Calculated properties

| formula | symmetry | case | method | remark | result | measured |
|---|---|---|---|---|---|---|
| orthorhombic AlB3N3P | #44 | - | rev-vdW-DF2 | without LO-TO splitting | highest phonon wavenumber at q = 0 (without LO–TO splitting) 1240 cm⁻¹ | - |
| C15 CaAl2 | Fd-3m | - | r²SCAN | - | density of states within about 0.2 eV of the Fermi energy 0.419 states/eV per atom; modulus of rigidity (Hill average) 46.79 GPa; Hill-averaged Young's modulus 111.6 GPa; c11 122.1 GPa; c12 29.58 GPa; c44 47.14 GPa | Young's modulus = 85.5 GPa (nanoindentation), C11 = 97 GPa |
| hexagonal AlCd2Ca2As | #174 | -1% biaxial strain in the (0001) plane | GGA-PBEsol | - | a 7.361 Å; c-axis lattice parameter 8.756 Å; calculated density 4.933 g/cc; mean NN distance 2.860 Å; smallest first-neighbour distance of aluminum 2.712 Å; distance from Al to its farthest first-shell neighbor 3.128 Å | - |
| rhombohedral Pb2BiLiO6 | #146 | - | r2SCANh | - | theoretical Eg 1.53 eV | - |
| tetragonal Hf2PbSrO6 | #123 | - | SCAN | - | ΔEf -3.26 eV per atom | - |
| trigonal Al2GaN3 | #156 | +2% biaxial strain in the (11-20) plane, other dimensions held | GGA-PBEsol | - | minimum optical phonon frequency ω_min at the Γ point (imaginary modes negative) 145.4 cm⁻¹; average ε∞ 5.113; static refractive index n(0) averaged over directions 2.261 | Al2GaN3 (alloy, P63mc): refractive index = 2.211 (film, along c, prism coupling at 632.8 nm) |
| trigonal Bi2CdSb2Te7 | #156 | - | rev-vdW-DF2 | - | calculated density 7.051 g/cc; mean NN distance 3.062 Å; a 4.381 Å; c-axis lattice parameter 23.62 Å; ⟨d⟩ from the Cd site to its 6 NNs 3.035 Å | - |
| Sn3SiO8 | R-3 | +3% uniaxial strain along [11-20], other dimensions held | vdW-DF-cx | - | strain energy per atom 10.64 meV/atom; axial stress under uniaxial loading (tensile positive) 10.43 GPa | - |
| monoclinic MnSbSe2I | #12 | no spin | WC | doubtful: it includes the strain energy of another functional's geometry | total energy relative to the ferromagnetically initialized calculation 909.3 meV per Mn atom | - |
| glaserite NaK3S2O8 | - | at 5 GPa | GLLB-SC | - | conduction-band effective mass 0.57 mₑ | - |
| monoclinic Cd5S3Se2 | #8 | -3% biaxial strain in the (001) plane | GGA-PBE | - | reciprocal of the direction-averaged inverse hole effective mass 0.231 mₑ; strain energy per atom 9.408 meV/atom; mean in-plane stress σ∥ (positive = tensile) -1.845 GPa | - |
| In3P2Sb | I-4m2 | - | MS2 | doubtful: the gap is so narrow that the bands may be inverted | reciprocal of the direction-averaged inverse hole effective mass 0.076 mₑ | - |
| wurtzite aluminum antimonide | #186 | -0.75% biaxial strain in the (10-10) plane | HSE06@PBE | - | theoretical Eg 1.51 eV | unstrained AlSb (zincblende, F-43m): band gap = 1.58 eV (300 K) |
| GeSb2SeTe3 | - | two-dimensional (2D) nanosheet | GGA-PBEsol | - | a 4.137 Å; mean NN distance 2.895 Å; separation of the outermost nuclei along the surface normal 10.65 Å | - |
| CaMgFeH6 | F-43m | - | HSE06 | - | theoretical Eg 4.06 eV | - |
| tetragonal TiZrBa2O6 | #123 | +1% biaxial strain in the (100) plane | rigid-ion Morse (force field) | - | volume 14.0 Å3/atom | - |
| trigonal AlGaInP3 | #156 | - | GGA-PBEsol | - | a 3.955 Å; c-axis lattice parameter 9.705 Å; calculated density 3.845 g/cc; mean NN distance 2.384 Å | - |
| tetragonal silica | #140 | - | HSE06@PBE | - | theoretical Eg 6.63 eV | SiO2 (α-quartz, P3121): band gap = 8.9 eV |
| monoclinic Ti2ZrVN4 | #12 | - | SevenNet-l3i5 (machine-learned potential) | - | B0 267 GPa | - |
| Fe3Co5 | Pmm2 | -0.8% biaxial strain in the (010) plane | GGA-PBEsol | doubtful | distance from Co to its farthest first-shell neighbor 2.432 Å; strain component in the direction normal to (010) 0.325 % | - |
| MgBr2 | P-3m1 | on the lattice of MgCl2 | PBE+D3(BJ) | without LO-TO splitting | highest phonon wavenumber at q = 0 (without LO–TO splitting) 346 cm⁻¹ | - |
| orthorhombic barium chloride | #62 | -3.6% biaxial strain in the (001) plane, other dimensions held | GGA-PBEsol | - | static dielectric constant κ 8.4 | unstrained BaCl2 (Pnma): static permittivity = 9.81 (298 K) |
| monoclinic AlGa2N3 | #8 | +1.5% biaxial strain in the (001) plane | MACE-MPA-0 (machine-learned potential) | - | volume 11.6 Å3/atom | - |
| orthorhombic MoWN2 | #25 | +2% uniaxial strain along [100] | r²SCAN | - | a 2.916 Å; b-axis length 2.857 Å; c-axis lattice parameter 4.947 Å; calculated density 12.40 g/cc; mean NN distance 2.174 Å; smallest first-neighbour distance of nitrogen 2.148 Å | - |
| L12 YPt3 | Pm-3m | - | SevenNet-0 (machine-learned potential) | - | volume 17.6 Å3/atom | volume = 16.93 Å³/atom (diffraction) |
| rhombohedral GaTiCl6 | #146 | - | rVV10 | - | modulus of rigidity (Hill average) 10.49 GPa; Hill-averaged Young's modulus 26.90 GPa; c11 51.92 GPa; c12 22.81 GPa; c13 5.61 GPa; c33 28.44 GPa | - |
| rosiaite-type nickel antimonate | - | - | GGA-PBEsol | - | ΔEf -1.26 eV per atom | - |
| tetragonal TiZrN2 | #123 | -1.5% uniaxial strain along [001], other dimensions held | GGA-PBEsol | - | density of states within about 0.2 eV of the Fermi energy 0.389 states/eV per atom; mean magnitude of the group velocity on the Fermi surface 7.780 10⁵ m/s; strain energy per atom 5.288 meV/atom; axial stress under uniaxial loading (tensile positive) -10.13 GPa | - |
| Hf3ZrO8 | P-42m | - | r²SCAN | - | theoretical Eg 5.01 eV | - |
| monoclinic ZrAl2BaO6 | #11 | on the lattice of BaAl2TiO6 | GGA-PBEsol | - | reciprocal of the direction-averaged inverse hole effective mass 1.409 mₑ | - |
| W3MoS8 | Pmm2 | +0.8% biaxial strain in the (010) plane | PBE+D3(BJ) | - | reciprocal of the direction-averaged inverse hole effective mass 0.631 mₑ; strain energy per atom 2.048 meV/atom; mean in-plane stress σ∥ (positive = tensile) 2.316 GPa | - |
| cubic VInSr2O6 | #225 | - | mBJ | doubtful | reciprocal of the direction-averaged inverse hole effective mass 1.431 mₑ | - |